Compound; Space group; System; Method; Remark; Hole conductivity effective mass (directional harmonic mean) [m₀]; lab value
Sr2TaNO3; Immm, No. 71; at 8 GPa; BEEF-vdW; -; 0.356; -
Au2CdSiSe4; Pmn21; -; r²SCAN+D4; doubtful; 0.659; -
2H-WSe2; -; +1.12% shear strain between [1-100] and [11-20]; GGA-PBEsol; -; 0.887; WSe2 (monolayer, P63/mmc): hole mass = 0.45 m_e (monolayer, temperature dependence of Shubnikov-de Haas oscillation amplitude)
B3 MgSe; -; +3.38% shear strain between [001] and [110]; WC; -; 0.506; -